Calculated properties

According to rev-vdW-DF2, Ti2HfTe5Se (#9) has an average volume per atom of 27 Å3/atom.

According to SevenNet-0 (machine-learned potential), AlTlLi2S4 (#5) has an average volume per atom of 22 Å3/atom.

At the BEEF-vdW level, PtReHf2 (#65) shows an average volume per atom of 18 Å3/atom.

At the PET-OMAD-S (machine-learned potential) level, Nb2TiGe2 (#127) shows an average volume per atom of 16 Å3/atom.

According to rVV10, Si2Se (#63) has an average volume per atom of 23 Å3/atom.

At the PET-OMat-S (machine-learned potential) level, RhNi2Cr (#123) shows an average volume per atom of 12 Å3/atom.

At the PBEsol level, Ca2NaNTe (#12) (remark: doubtful: it relaxed to a cell whose proportions differ from the given one's by over 8%) shows an average volume per atom of 22 Å3/atom.

At the PBEsol level, NiPdPt2Fe2Mn4 (#107) shows an average volume per atom of 13 Å3/atom.

At the TM level, MgCd3S4 (P-43m) shows an average volume per atom of 24 Å3/atom.

At the rVV10 level, UNi3Pt2 (Imm2) shows an average volume per atom of 15 Å3/atom.

At the r2SCAN level, W2RuSe4 (P-1) shows an average volume per atom of 22 Å3/atom.

According to LDA, L12 Ni3Ge (#221) has an average volume per atom of 11 Å3/atom.

At the revTPSS level, beta-quartz germanium dioxide (#180) shows an average volume per atom of 16 Å3/atom. Experiment gives GeO2 (P42/mnm) a volume of 9.26 Å³/atom (diffraction).

According to HSE06, MgCu2GeS3Se (Cm) has an average volume per atom of 20 Å3/atom.

According to PBEsol, Ti2HfMg3N6 (#12) has an average volume per atom of 10 Å3/atom.

According to PBEsol, SnCoY (#62) has an average volume per atom of 19 Å3/atom.